Simulation summary

According to PBEsol, B2 HfRu (Pm-3m) has a volume of 16.4 Å³/atom. In experiments on HfRu (Pm-3m), the volume is 16.90 Å³/atom (diffraction).